r²SCAN+rVV10 predicts that HfGe2F8 (P-1, No. 2) has a magnetic moment of 0.0 μB per atom.

r2SCAN gives Ru3Zn (P-3m1, No. 164) a formation energy of 0.0 eV per atom.

r2SCAN gives Ga3AlTa2Sb2O16 (P1, No. 1) a volume of 11 Å³ per atom.

Experiment gives Sr3Ti2O7 (I4/mmm) a band gap of 3.22 eV (powder, photoelectrochemical photocurrent spectrum). HSE06 predicts that Ruddlesden–Popper Sr3Ti2O7 has a computed least direct gap of 3.73 eV and a computed band gap with spin-orbit coupling of 3.44 eV.